With HSE06 hybrid DFT, we obtain for BaFeSO [P2₁/m] a net spin moment of 0.00 μB/atom. With DD-PBE0, we obtain for chalcopyrite silver aluminum disulfide ([001] axis strained uniaxially by +1%) a calculated lowest direct bandgap of 3.385 eV. In experiments on unstrained AgAlS2 (chalcopyrite, I-42d), the band gap is 3.13 eV. Calculations on HfNbIn [I4mm] with PET-OMat-S (machine-learned potential) yield a lowest optical-branch frequency at the BZ center (negative for an imaginary mode) of 135.0 cm-1. With GGA-PBEsol, we obtain for half-Heusler ZrPdSn a V/N of 20.9 Å^3/atom. As measured, ZrPdSn (F-43m) has a volume of 21.05 Å³/atom (diffraction). Calculations on rhombohedral ScCuO₂ with MACE-MPA-0 (machine-learned potential) (remark: without LO-TO splitting) yield a highest Γ-point phonon frequency of 649 cm-1. With r2SCAN meta-GGA, we obtain for Cs₂TlInI₄ [P2/m] (remark: doubtful) a hole effective mass (harmonic mean over directions) of 1.372 m_0. With rVV10, we obtain for ReNiPdSe₆ [P312] (cell parameters taken from MnNiPdSe₆) a DOS within ~0.2 eV of E_F of 0.838 states/eV per atom. Calculations on vanadia [P-1] ([100] axis strained uniaxially by -2%) with rVV10 yield a lowest optical-branch frequency at the BZ center (negative for an imaginary mode) of 75.24 cm-1. With GGA-PBEsol, we obtain for Y₂NBi [P4/nmm] (biaxially strained by +1% in the (110) plane) a V/N of 23.1 Å^3/atom. Calculations on Sr₂CdAu [Amm2] (cell parameters taken from Sr₂MgAu) with HSE06 hybrid DFT yield a DOS within ~0.2 eV of E_F of 0.612 states/eV per atom and a mean Fermi velocity ⟨v_F⟩ of 4.688 10⁵ m/s. Calculations on BaHf2As2 [I4/mmm] with GGA-PBEsol yield a V/N of 24.8 Å^3/atom. With HSE06 hybrid DFT, we obtain for In3Al3Sb2As4 [P3m1] (at 1 GPa) a calculated lowest direct bandgap of 0.923 eV. Calculations on YSc₆GaN₈ [Cmmm] with r2SCAN meta-GGA yield a V/N of 11.6 Å^3/atom. With GGA-PBEsol, we obtain for In₂Al₂P₃As [R3m] (biaxially strained by -1.5% in the (0001) plane) a lowest optical-branch frequency at the BZ center (negative for an imaginary mode) of 37.68 cm-1. Calculations on Mo₂Cr₃Fe [R-3m] ([11-20] axis strained uniaxially by -3%) with PET-OMat-S (machine-learned potential) yield an E_strained − E_unstrained of 8.368 meV atom⁻¹ and a uniaxial stress σ (positive in tension) of -7.195 GPa. Calculations on In₂S₂BrI [Cm] with HSE06+D3 yield a calculated lowest direct bandgap of 2.636 eV. Calculations on Sc5Co4Ni [P4/mmm] (+2.4% uniaxial strain along [100]) with vdW-DF-cx yield a DOS within ~0.2 eV of E_F of 0.540 states/eV per atom, a spin polarization around the Fermi energy of 28.79 % and a highest spin moment of any atom of 0.431 μB. With r2SCAN+D3(BJ), we obtain for TiSi₅C₆ [P3m1] an electron effective mass of 0.51 m_0. With SevenNet-0 (machine-learned potential), we obtain for KMgN3O6 [R3] a lowest optical-branch frequency at the BZ center (negative for an imaginary mode) of 58.14 cm-1. Calculations on VTiWSi₆ [P2] with GGA-PBEsol yield an electrical resistivity at 300 K of 37.6 μΩ cm. Calculations on ordered Ge₀.₇₅Sn₀.₂₅ [R3m] with OFR2 (remark: doubtful: it includes the strain energy of another functional's geometry) yield a ΔE_f of 0.05 eV atom⁻¹. With HSE06 hybrid DFT, we obtain for Cd₂Ge [Fm-3m] a lowest optical-branch frequency at the BZ center (negative for an imaginary mode) of 98.76 cm-1. With GGA-PBEsol, we obtain for rhombohedral Al4C3 [R-3m] (+1.2% uniaxial strain along [11-20]) (remark: without LO-TO splitting) a highest Γ-point phonon frequency of 858 cm-1. In experiments on Al4C3 (R-3m), the highest zone-centre phonon is 864 cm⁻¹ (the highest of six Raman-active modes, at room temperature, by Raman spectroscopy, on a powder). With HSE06 hybrid DFT, we obtain for ordered Si₀.₅Ge₀.₅ [Fmmm] a V/N of 22.6 Å^3/atom. With PET-MAD-S 1.6 (machine-learned potential), we obtain for Zr₃HfCN₃ [Amm2] a ΔE_f of -1.79 eV atom⁻¹. With GGA-PBEsol, we obtain for CsKPdCl₄ [Pmmm] (biaxially strained by +1.5% in the (001) plane) a calculated lowest direct bandgap of 1.664 eV. With r2SCAN+rVV10, we obtain for RuRh5 [Cmmm] a V/N of 13.6 Å^3/atom. Calculations on LiBeP [P6₃/mmc] with PET-OMat-S (machine-learned potential) yield a V/N of 14.1 Å^3/atom. In the lab, LiBeP (P4/nmm) shows a volume of 13.15 Å³/atom (diffraction). Calculations on Li₂ReBr₅Cl [P1] with HSE06 hybrid DFT (remark: not the ground state) yield a calculated band-gap energy of 2.54 eV. Calculations on Ir₂ZnGa [P4/mmm] with r2SCAN meta-GGA (remark: doubtful) yield a mean Fermi velocity ⟨v_F⟩ of 10.66 10⁵ m/s. With DFT-LDA, we obtain for CrNi5 [P-62m] a DOS within ~0.2 eV of E_F of 1.483 states/eV per atom and a highest spin moment of any atom of 0.000 μB. With SG4, we obtain for FrK₂F₃ [P-3m1] ([0001] axis strained uniaxially by -1.2%) (remark: without LO-TO splitting) a highest Γ-point phonon frequency of 262 cm-1.